First-principles data

When CdZnSe2 (R3m) is calculated with LDA, the lattice constant a is 4.088 Å and the lattice constant c is 20.24 Å.

When orthorhombic calcium hydride (010) (7.1 Å film) is calculated with RPBE, the electron affinity is 1.1 eV.

When chlorine on the carbon site (ClC) in rock-salt tantalum carbide (1 in 16) is calculated with r²SCAN (remark: doubtful: it includes the strain energy of another functional's geometry), the substitution energy is 2.8 eV.

We ran r²SCAN on a neutral nitrogen vacancy defect (VN) (5-fold site) in Ca3BN3 (P4/mmm) (28-atom cell) and found that its largest spin moment on one atom is 0.092 μB.

When a neutral oxygen vacancy defect (VO) in barium antimonate (BaSb2O6) (P-31m) (27-atom cell) is calculated with PBEsol, the mean outward shift of the defect site's first shell of neighbours is -0.053 Å and the largest shift of a host atom is 0.205 Å.

When GeSi2N4 (Pm) is calculated with rVV10, the calculated widest gap near the Fermi level is 3.597 eV and the calculated gap between filled and empty levels is 3.597 eV.

When bromine on the sulfur site (BrS) (site 4 of 4) in ordered GaSe0.5S0.5 (P3m1) (1 in 12) is calculated with PBE+D3(BJ) (remark: doubtful: the moment doesn't fit the electron count, so bands are partly filled on this k-mesh), the net spin moment of the cell is 0.500 μB and the largest spin moment on one atom is 0.030 μB.

We ran PBE on TaWO4 (010) (Cmmm) (14.2 Å film) and found that its work function is 4.9 eV.

When a sheet of WMoTe4 (Pmma) (3 layers) is calculated with rev-vdW-DF2 (remark: doubtful), the hole mass (harmonic mean over directions) is 2.064 m_e.

When the (010) surface of HfTiSi2 (P21/m) (3.7 Å film) is calculated with PBEsol, the density of states within about 0.2 eV of the Fermi level is 0.743 states/eV per atom.

When ordered Ti0.5Zr0.5O2 (P2_1) is calculated with HSE06, the calculated band gap is 4.1 eV. As measured, Ti0.5Zr0.5O2 (alloy, Pbcn) has a band gap of 3.65 eV (diffuse reflectance at room temperature).

We ran LDA on a neutral Li-on-Br antisite in LiBr (I4/mmm) (under +2% of biaxial strain in the (001) plane, 32-atom cell, Br-rich) (remark: doubtful: it includes the strain energy of another functional's geometry) and found that its defect formation energy is 8.4 eV.

We ran HSE06@PBE on rock-salt lead telluride (110) (Fm-3m) (18.2 Å film) and found that its electron affinity is 3.8 eV. When PbTe (Fm-3m) is measured, the electron affinity is 4.7 eV.

When the (100) surface of TiNiGeSi (Pmn21) (5.8 Å film) is calculated with RPBE (remark: doubtful: it includes the strain energy of another functional's geometry), the surface energy is 1.0 J/m2.

We ran TPSS on a neutral Lu vacancy in fluorite-type LuH2 (Fm-3m) (24-atom cell, H-rich) (remark: doubtful: it includes the strain energy of another functional's geometry) and found that its defect formation energy is 1.4 eV.

When Ge2Bi2SeSTe3 (Cm) is calculated with LDA (remark: doubtful: it includes the strain energy of another functional's geometry), the energy of formation is -0.2 eV/atom.